Computed values

crystal & symmetry & system & measured & functional & remark & highest phonon wavenumber at q = 0 (without LO–TO splitting) [cm^-1] \\
\hline
AlMg2AgS4 & I-42m & - & - & PET-MAD-S 1.6 (machine-learned potential) & without LO-TO splitting & 431 \\
magnesium ditantalate & P4_2/mnm & - & - & MACE-MPA-0+D3(BJ) (machine-learned potential) & without LO-TO splitting & 881 \\
Pd5CaSi & P4/mmm & - & - & SevenNet-l3i5 (machine-learned potential) & without LO-TO splitting & 344 \\
gallium orthotantalate & C2/m & - & - & r2SCAN & without LO-TO splitting & 938 \\
Zn7Se2Te5 & R3m & - & - & PET-MAD-S 1.6 (machine-learned potential) & without LO-TO splitting & 226 \\
Ag2CaSe2 & P-3m1 & - & - & r2SCAN & without LO-TO splitting & 192 \\
Zr2HfSiO8 & I-42m & at 20 GPa & - & PBEsol & without LO-TO splitting & 892 \\
VCdInBr6 & P312 & in the InMnVBr6 lattice & - & SevenNet-l3i5 (machine-learned potential) & without LO-TO splitting & 216 \\
AsSCl & P3m1 & on the lattice of SbSCl & - & r2SCAN+D3(BJ) & without LO-TO splitting & 281 \\
Heusler InPd2Sc & - & - & - & HSE06 & without LO-TO splitting & 210 \\
ordered Sn0.5Ge3.5C & I-4m2 & - & - & GFN1-xTB (tight binding) & without LO-TO splitting & 435 \\
LaKSeTe & R3m & - & - & PET-OMAD-S (machine-learned potential) & without LO-TO splitting & 144 \\
NaK3N4Br2 & Cm & in the K3NaN4Cl2 lattice & - & PET-MAD-S 1.6 (machine-learned potential) & without LO-TO splitting & 1931 \\
Cu3Pt2 & R-3m & -2.4% (0001) biaxial strain & - & r2SCAN & without LO-TO splitting & 249 \\
InLiRbCsH6 & P3m1 & - & - & r2SCAN & without LO-TO splitting & 1374 \\
AgCNS & R3m & +0.5% uniaxial strain along [1-100] & unstrained AgCNS (C2/c): highest zone-centre phonon 2150 cm⁻¹ (powder, Raman) & PBEsol & without LO-TO splitting & 2164 \\
TiCu2 & P4/nmm & - & - & PET-MAD-S 1.6 (machine-learned potential) & without LO-TO splitting & 300 \\
monoclinic Cu2GeS3 & Cc & +0.75% biaxial strain in the (001) plane & - & PET-OMat-S (machine-learned potential) & without LO-TO splitting & 367 \\
PbCoNb & F-43m & - & - & HSE06 & without LO-TO splitting & 245 \\
low quartz (silicon(IV) oxide) & - & at 3 GPa & SiO2 (P3221) at ambient pressure: highest zone-centre phonon 1157 cm⁻¹ (1.5 K, infrared reflectivity fit) & PET-OMAD-S (machine-learned potential) & without LO-TO splitting & 1115 \\
CsIn3Br4 & Cmmm & - & - & PBEsol & without LO-TO splitting & 101 \\
Al3TaTi2 & Cmmm & - & - & PBEsol & without LO-TO splitting & 321 \\
molybdenum dinitride & P-6m2 & -3% (0001) biaxial strain, out-of-plane dimension fixed & - & r2SCAN & without LO-TO splitting & 1171 \\
GaPSSe3 & P1 & - & - & PBEsol & without LO-TO splitting & 501 \\